With HSE06 + spin-orbit coupling, we obtain for conduction electrons in C6H4Ag2N4 (space group P21/c, no. 14) a thermopower at 900 K for a doping level of 1e+18 cm⁻³ of -685 uV/K, a thermopower at 900 K for a doping level of 1e+19 cm⁻³ of -487 uV/K, a thermopower at 900 K for a doping level of 1e+20 cm⁻³ of -289 uV/K and a thermopower at 900 K for a doping level of 1e+21 cm⁻³ of -99 uV/K.
With DFT-HSE06, we obtain for wurtzite ZnS (space group P63mc) a high-frequency relative permittivity of 5.10, a refractive index of 2.26, a birefringence magnitude of 0.022, a below-gap reflectance of 0.149 and an electronic polarizability of 5.40 Å³ per formula unit. In the lab, ZnS (F-43m) shows an electronic permittivity of 5.13. In the lab, ZnS (phase not stated) shows a refractive index of 2.356 (298 K). In the lab, ZnS (wurtzite, P63mc) shows a size of the birefringence of 0.004 (single crystal, at 1400 nm).
With DFT-r2SCAN, we obtain for KZn2(BO3)Br2 (space group R32, no. 155) (remark: signs depend on the cell's orientation) a piezoelectric constant d11 of -2.5 pC/N and a piezoelectric constant d14 of 4.3 pC/N.
Calculations on BaMgSbF (space group P4/nmm, no. 129) with r²SCAN+rVV10 and r²SCAN yield a conduction-band Fröhlich electron–phonon coupling constant of 1.29, an electron polaron binding energy of 34 meV, an electron-polaron mass m_pol of 0.45 mₑ and an average LO phonon energy of 26 meV.
With r²SCAN + spin-orbit coupling, we obtain for MgHgSi2P4 (space group I-4) a ni(900 K) of 2.4e+15 per cm³.
Calculations on delafossite AgCrO2 (space group R-3m, no. 166) with r²SCAN+U yield a phonon free energy at 50 K of 66 meV per atom, a phonon free energy at 100 K of 64 meV per atom, a phonon free energy at 200 K of 54 meV per atom, a phonon free energy at 298 K of 38 meV per atom, a phonon free energy at 600 K of -50 meV per atom and a phonon free energy at 1000 K of -222 meV per atom.
With DFT-r2SCAN, we obtain for Ti2AlC MAX phase (space group P63/mmc, no. 194) (temp. 600 K) a frequency at 50% cumulative lattice thermal conductivity of 168 1/cm and a frequency at 90% cumulative lattice thermal conductivity of 262 1/cm.
With r²SCAN+rVV10 and r²SCAN, we obtain for Sn2SeS3 (space group Cm, no. 8) a hole polaron coupling constant (Froehlich alpha) of 1.30, a polaron binding energy Ep (holes) of 44 meV, a polaron-renormalised hole mass of 0.97 mₑ and an average LO phonon energy of 34 meV.